| Compound | Symmetry | System | measured | Functional | Remark | Bulk modulus [GPa] |
|---|---|---|---|---|---|---|
| cubic CaB6 | Pm-3m, #221 | - | bulk modulus = 170 GPa (powder, synchrotron XRD in a diamond anvil cell at room temperature) | r2SCAN | - | 155 |
| Ba2YCo4O8 | Cmmm | - | - | MACE-MPA-0 (machine-learned potential) | - | 93 |
| hexagonal CuFe | P-6m2, #187 | - | - | EAM (force field) | - | 134 |
| tetragonal CSi3 | P-4m2, #115 | - | - | r2SCAN | - | 132 |
| cubic CuCl | Fm-3m, #225 | - | CuCl (sphalerite, F-43m): bulk modulus = 39.3 GPa | PBEsol | doubtful | 80 |
| zinc-blende ZnTe | - | - | bulk modulus = 51 GPa (cubic ZnS type, mean cation polyhedral modulus, equals crystal's by symmetry) | PBEsol+U | - | 51 |
| orthorhombic Ge15C | Amm2, #38 | - | - | SevenNet-0 (machine-learned potential) | - | 51 |
| Mg2TiSiO6 | R3 | - | - | SevenNet-0 (machine-learned potential) | - | 168 |
| ZrNb2MoN4 | P2/m | - | - | PET-OMat-S (machine-learned potential) | - | 279 |
| HgPbTe2 | P4/mmm | - | - | PBEsol | - | 48 |
| SnPb2SeTe2 | P-3m1 | - | - | PET-OMat-S (machine-learned potential) | - | 41 |
| fcc Ca | Fm-3m, #225 | - | bulk modulus = 17.6 GPa | r2SCAN+D4 | - | 19 |
| trigonal RuMoN2 | P-3m1, #164 | - | - | MACE-MPA-0 (machine-learned potential) | - | 300 |
| tetragonal RuCoNi | I4mm, #107 | - | - | PET-OMat-S (machine-learned potential) | - | 188 |
| cubic V4CN3 | Pm-3m, #221 | at a pressure of 7.5 GPa | - | RPBE | - | 331 |
| rhombohedral Nb2Ge3C5 | R3m, #160 | - | - | PET-OMAD-S (machine-learned potential) | - | 177 |